Simulation summary

At the PBEsol level, HfZr2TiN2 in No. 38 (remark: without LO-TO splitting) shows a highest optical phonon frequency at Γ of 573 1/cm.
At the PET-OMAD-S (machine-learned potential) level, Mg2AsI in R3m (remark: without LO-TO splitting) shows a highest optical phonon frequency at Γ of 341 1/cm.
At the PBEsol level, CoNi2Cu in No. 25 (remark: without LO-TO splitting) shows a highest optical phonon frequency at Γ of 290 1/cm.
At the PBEsol level, MoFeAl in No. 107 (remark: without LO-TO splitting) shows a highest optical phonon frequency at Γ of 366 1/cm.
According to PET-MAD-S 1.6 (machine-learned potential), NbSiC2 in No. 160 (remark: without LO-TO splitting) has a highest optical phonon frequency at Γ of 770 1/cm.
At the PBE level, YLuV2O8 in No. 119 (remark: without LO-TO splitting) shows a highest optical phonon frequency at Γ of 884 1/cm.
At the PET-OMAD-S (machine-learned potential) level, HfTa2Nb2C5 in No. 44 (remark: without LO-TO splitting) shows a highest optical phonon frequency at Γ of 653 1/cm.
At the PET-OMat-S (machine-learned potential) level, BaSrZnAs2 in No. 156 (remark: without LO-TO splitting) shows a highest optical phonon frequency at Γ of 179 1/cm.
At the MACE-MPA-0 (machine-learned potential) level, Ru2Cu3Al5 in No. 12 (remark: without LO-TO splitting) shows a highest optical phonon frequency at Γ of 358 1/cm.
According to PET-OMat-S (machine-learned potential), PtNiGeSi in No. 11 (remark: without LO-TO splitting) has a highest optical phonon frequency at Γ of 385 1/cm.
According to PET-MAD-S 1.6 (machine-learned potential), GaAl4As4Sb in No. 160 (remark: without LO-TO splitting) has a highest optical phonon frequency at Γ of 380 1/cm.
At the PET-OMat-S (machine-learned potential) level, FeNiF4 in Cmmm (remark: without LO-TO splitting) shows a highest optical phonon frequency at Γ of 491 1/cm.
According to PET-OMat-S (machine-learned potential), TiWAl in Fmm2 (remark: without LO-TO splitting) has a highest optical phonon frequency at Γ of 337 1/cm.
At the SevenNet-l3i5 (machine-learned potential) level, RuNiAl3 in No. 107 (remark: without LO-TO splitting) shows a highest optical phonon frequency at Γ of 411 1/cm.
At the PBE level, Ti3Pt2NiGe3 in No. 119 (remark: without LO-TO splitting) shows a highest optical phonon frequency at Γ of 284 1/cm.
At the PBEsol level, In2Al3PAs4 in Imm2 (remark: without LO-TO splitting) shows a highest optical phonon frequency at Γ of 393 1/cm.
According to PBE, Ni3Zn2Al in No. 123 (remark: without LO-TO splitting) has a highest optical phonon frequency at Γ of 322 1/cm.
At the PBE level, GaAlAsBi in No. 160 (remark: without LO-TO splitting) shows a highest optical phonon frequency at Γ of 333 1/cm.
According to LDA, TiSnS4 in No. 12 (remark: without LO-TO splitting) has a highest optical phonon frequency at Γ of 353 1/cm.
At the PET-OMat-S (machine-learned potential) level, YSc2In2N5 in No. 107 (remark: without LO-TO splitting) shows a highest optical phonon frequency at Γ of 595 1/cm.
According to PET-OMAD-S (machine-learned potential), Ga2Al3P4As in No. 160 (remark: without LO-TO splitting) has a highest optical phonon frequency at Γ of 449 1/cm.
At the PET-OMat-S (machine-learned potential) level, GeSi4C in No. 156 (remark: without LO-TO splitting) shows a highest optical phonon frequency at Γ of 723 1/cm.
At the PBEsol level, TaMoN2 in No. 164 (remark: without LO-TO splitting) shows a highest optical phonon frequency at Γ of 605 1/cm.
According to PET-OMat-S (machine-learned potential), MoWSi4 in No. 65 (remark: without LO-TO splitting) has a highest optical phonon frequency at Γ of 429 1/cm.
According to PBEsol, Th2Ag in No. 140 (remark: without LO-TO splitting) has a highest optical phonon frequency at Γ of 159 1/cm.
According to PET-OMAD-S (machine-learned potential), ZrTiSi2 in No. 31 (remark: without LO-TO splitting) has a highest optical phonon frequency at Γ of 427 1/cm.
According to PET-MAD-S 1.6 (machine-learned potential), Ti3CN2 in P-3m1 (remark: without LO-TO splitting) has a highest optical phonon frequency at Γ of 609 1/cm.
According to PET-OMat-S (machine-learned potential), HfZrSi2 in No. 11 (remark: without LO-TO splitting) has a highest optical phonon frequency at Γ of 389 1/cm.
At the SevenNet-l3i5 (machine-learned potential) level, Sr2AgO4 in No. 139 (remark: without LO-TO splitting) shows a highest optical phonon frequency at Γ of 560 1/cm.
At the MACE-MPA-0 (machine-learned potential) level, TiVO4 in No. 113 (remark: without LO-TO splitting) shows a highest optical phonon frequency at Γ of 718 1/cm.
According to PET-OMat-S+D3(BJ) (machine-learned potential), ZnGeN2 in No. 160 (remark: without LO-TO splitting) has a highest optical phonon frequency at Γ of 750 1/cm. In experiments on ZnGeN2 (Pna21), the highest zone-centre phonon is 785.9 cm⁻¹ (single crystal, polarized micro-Raman).
According to PBEsol, Cr3MnGaAl in No. 99 (remark: without LO-TO splitting) has a highest optical phonon frequency at Γ of 408 1/cm.